Calculated properties

Calculations on In4Te3 (R-3m) with vdW-DF3-opt1 yield a calculated E_gap of 0.00 eV. As measured, In4Te3 (Pnnm) has a band gap of 0.46 eV.
With DFT (r2SCAN), we obtain for rhombohedral B2PBi (R3m) (same cell size and shape as B2PSb) (remark: doubtful: the gap is so narrow that the bands may be crossed or inverted) a calculated E_gap of 0.03 eV.
Calculations on pyrite-type MgO2 with M11 yield a calculated E_gap of 12.22 eV. Experimentally, MgO2 (Pa-3) has an optical gap of 4.41 eV (nanostructure, UV-Vis absorption).
With DFT (r2SCAN), we obtain for tetragonal MgLaPtGe2 (I-4m2) a calculated E_gap of 0.00 eV.